Ti2Pd3 (001) [Cmcm, No. 63] (9.1 Å film) was studied in PBE, where its work function equals 4.34 eV. Within r2SCAN, a slab cut parallel to the (101) plane of CaCo2As2 (about 11 Å thick (on the ordered crystal's own axes), with Sb for the outermost As) (remark: doubtful) is found to have a work function of 4.48 eV. Within PBEsol, the (11-20) surface of Ta2AsP [P-6m2] (10.0 Å film) is found to have a work function of 4.28 eV. Ru2FePb (110) [Fm-3m, No. 225] (11.0 Å film) was studied in LDA, where its work function equals 4.71 eV. Within r²SCAN+D4, Zn2C (001) [P4_2/mnm, No. 136] (8.2 Å film) is found to have a work function of 4.56 eV. Within optB86b-vdW, PdCo2Si6 (10-10) [P-3m1, No. 164] (13.1 Å film) is found to have a work function of 5.03 eV. Within r2SCAN, the (100) surface of CoNiGeSi [P21] (9.0 Å film) is found to have a work function of 4.81 eV. ZrTiC (11-20) [R3m, No. 160] (8.0 Å film) was studied in PBEsol, where its work function equals 3.00 eV. Within r2SCAN, a slab cut parallel to the (100) plane of WMoSi4 (about 8 Å thick ({001} on the underlying tetragonal axes), with As for the outermost Si) is found to have a work function of 4.89 eV. Ir2Pd2GeSi (11-20) [P3m1, No. 156] (6.2 Å film) was studied in PBE, where its work function equals 4.77 eV. ZrTaN2 (10-10) [P-3m1, No. 164] (7.8 Å film) was studied in optB88-vdW, where its work function equals 4.21 eV. Within PBEsol, a slab cut parallel to the (100) plane of BaZn2Sn2 (about 7 Å thick, with Cs for the outermost Ba) is found to have a work function of 3.57 eV. Within PBEsol, D023 zirconium trialuminide (100) (10.0 Å film) is found to have a work function of 4.33 eV. Experiment gives ZrAl3 (phase not stated) a work function of 3.31 eV (1400 K, approximate). Within r2SCAN, FeB-type hafnium monosilicide (001) [Pnma, No. 62] (10.4 Å film) is found to have a work function of 4.08 eV. Phosphorus substituting for sulfur (P_S) (site 1 of 3) in a sheet of HfZrS3Se (5.56% P) was studied in LDA (remark: doubtful: the k-mesh, or the interpolation on it, may be too coarse), where its work function equals 6.31 eV. Within LDA, a two-dimensional crystal of PdPtSTe [R3m, No. 160] (1 layer) (remark: doubtful) is found to have a work function of 5.91 eV. Within PBEsol, sodium iron arsenide (100) [P4/nmm, No. 129] (9.8 Å film) (remark: doubtful) is found to have a work function of 3.12 eV. As measured, NaFeAs (P4/nmm) has a work function of 2.45 eV (on the (001) face, by laser photoemission, on a cleaved crystal). A two-dimensional crystal of 3R-niobium diselenide (1 layer) was studied in PBE+D3(BJ), where its work function equals 5.50 eV. As measured, NbSe2 (P63/mmc) has a work function of 5.9 eV. Within PBEsol, a slab cut parallel to the (001) plane of zirconium carbide (about 12 Å thick, with Ti for the outermost Zr) is found to have a work function of 4.94 eV. Within r2SCAN, a two-dimensional crystal of WVSe2S2 (remark: doubtful) is found to have a work function of 5.72 eV. Within PBEsol, Nb2RhGa (110) [Pmmm, No. 47] (9.3 Å film) is found to have a work function of 4.73 eV. Within r²SCAN+D3(BJ), a sheet of vulcanite CuTe [Pmmn] (2 layers) is found to have a work function of 4.66 eV. Within r2SCAN, ZrGa3 (100) [I4/mmm, No. 139] (3.9 Å film) is found to have a work function of 3.96 eV. The (0001) surface of trigonal Te [P3221] (21.9 Å film) was studied in PBE, where its work function equals 4.72 eV. Measurements on Te (P3121) find a work function of 4.73 eV (thermal work function). W2CO (11-20) [P3m1, No. 156] (5.9 Å film) was studied in r2SCAN, where its work function equals 4.20 eV. Within PBE, Ti3CN2 (10-10) [P-3m1, No. 164] (10.4 Å film) is found to have a work function of 3.81 eV. Within PBE, a (110) film of ScInN2 (about 9 Å thick ({100} on the underlying cubic axes), with Ga for the outermost Sc) is found to have a work function of 4.49 eV. Within LDA, face-centered cubic nickel (001) (8.7 Å film) is found to have a work function of 5.31 eV. As measured, it has a work function of 5.22 eV ((001) face). Within r2SCAN, the (11-20) surface of CdNiSe2 [R3m] (8.2 Å film) (remark: doubtful) is found to have a work function of 5.29 eV. Within LDA, Y2Sc2InN5 (100) [C2/m, No. 12] (4.8 Å film) is found to have a work function of 4.00 eV. NiAl7 (11-20) [P-6m2, No. 187] (7.1 Å film) was studied in PBE, where its work function equals 4.01 eV. VMoNi4 (100) [C2/m, No. 12] (8.4 Å film) was studied in PBEsol, where its work function equals 5.03 eV.